Simulation summary

crystal  space group  case  experiment  method  remark  computed electronic band gap [eV]
A15 NiV3  -  -  band gap 0 eV (A15, a metal, no gap)  HSE  -  0.00
OTe3Zn4  P-43m  +3% (001) biaxial strain  -  r²SCAN  -  0.00
GaRb2Se6Tl  Cm  cell parameters taken from K2TlGaSe6  -  HSE  -  0.71
BrCl3PdTl2  Amm2  uniaxial ε_[001] = +1.6%, ε_⊥ = 0  -  HSE  -  2.02
Cu2GeSTe3Zn  Cm  -  -  sX-LDA  -  0.33
Mg2HfZr3In6  I4mm  at 3 GPa  -  AM05  -  0.00
CSi3  C2/m  biaxially strained by +1.5% in the (001) plane, cell otherwise fixed  -  HSE  -  0.00
GeNa2PbSe4  Cm  +2.25% (010) biaxial strain  -  GGA-PBEsol  -  1.10
LiO4TlZn3  Cm  cell parameters taken from TlLiCd3O4  -  HSE  doubtful: a control may not isolate what it is meant to, or may not be quite as described  3.10
MoSi2-type Al2Fe  I4/mmm  -  -  PBE0  -  1.81
Ge3Pd3Ti2W  Amm2  -  -  HSE03  -  0.00
Ag2GeS4Zn  I-42m  -  band gap 2.5 eV (tetragonal)  HSE  -  1.79
Al2AsBP2  P3m1  -1.5% (10-10) biaxial strain  -  GW (G0W0 from r²SCAN)  -  1.80
ottemannite Sn2S3  Pnma  -1.5% biaxial strain in the (001) plane, other dimensions held  unstrained Sn2S3 (Pnma): band gap 1.1 eV (single crystal, XPS and inverse photoemission)  HSE  -  1.11
CdNa2O4Sn  I-4  -  -  r²SCAN  -  2.11
TaW2MoAs4  Pmm2  on the lattice of TaW2MoP4  -  HSE  -  0.00